Computed values

crystal; symmetry; system; theory; remark; result; experiment
rhombohedral zirconium nitride Zr3N; No. 167; -; phonons alone in r2SCAN, at 300 K; -; "electron mean free path λ (300 K) 2.6 nm; phonon-limited electrical resistivity at room temperature 65.48 uOhm cm"; -
sillimanite (Al2SiO5); -; -; r2SCAN+rVV10; -; formation enthalpy -3.25 eV atom⁻¹; formation enthalpy -2589.1 kJ/mol, or -3.3543 eV/atom (sillimanite, 298 K)
tetragonal Sn2Ga2Ca3GeO12; No. 142; -; HSE; -; net spin moment 0.00 μB/atom; -
DyInO3; Pnma; -; r²SCAN; 4f levels left out; computed energy gap 3.40 eV; -
monoclinic manganese vanadium oxide Mn2VO5; No. 15; -; Boltzmann equation in r2SCAN+U; -; "κC/(κP + κC) at room temperature (r2SCAN+U phonon BTE) 18.21 %; average phonon linewidth-to-frequency ratio at room temperature from the Boltzmann transport equation with r2SCAN+U 3.41 %"; -
triclinic LiCoPO5H(0 1 -1); No. 2; ISPIN = 1; r2SCAN+U; may be polar; surface energy γ 1.33 J/m^2; -
Y2ScN3; P-3m1; -; Boltzmann equation in r2SCAN; -; "coherence fraction κC/(κP + κC) at room temperature from r2SCAN BTE calculations 4.01 %; ratio of κL in the most conductive direction to that in the least conductive at room temperature (Boltzmann transport, r²SCAN) 1.08; lattice thermal conductivity along the least conductive direction at room temperature (BTE, r2SCAN) 11.27 W m⁻¹ K⁻¹; average relative linewidth ⟨Γ/ω⟩ at room temperature from the r2SCAN phonon Boltzmann equation 2.13 %; direction-averaged lattice contribution to the thermal conductivity at room temperature from Boltzmann transport theory at the r2SCAN level 11.84 W m⁻¹ K⁻¹"; -
hexagonal cesium molybdenum sulfide CsMo3S3; No. 176; -; r2SCAN+rVV10; -; formation enthalpy -0.97 eV atom⁻¹; -
KLiS; P63/mmc; -; r2SCAN+rVV10; -; net spin moment 0.00 μB/atom; -
orthorhombic magnesium iridium phosphide Mg3Ir2P2(1 7 0); No. 63; -; r²SCAN; -; surface energy γ 1.16 J/m^2; -
tetragonal plutonium aluminum silicide Pu2AlSi2; No. 127; -; r²SCAN; -; net spin moment 0.00 μB/atom; -
rhombohedral Y2TiNi3 intermetallic; No. 166; -; r²SCAN; -; "shear modulus μ 43 GPa; Young's modulus 115 GPa"; -
orthorhombic NaZn2Al4 intermetallic; No. 65; (1 3 1) surface; r²SCAN; -; surface energy γ 0.70 J/m^2; -
C40 TaSi2(11-20); -; -; r2SCAN+rVV10; -; surface energy γ 2.55 J/m^2; -
cubic magnesium manganese telluride Mg3MnTe4; No. 215; -; r²SCAN; -; computed energy gap 2.52 eV; -
realgar (As4S4); No. 14; -; r2SCAN+rVV10; -; V/N 25.0 Å^3/atom; volume 24.99 Å³/atom (293 K, diffraction)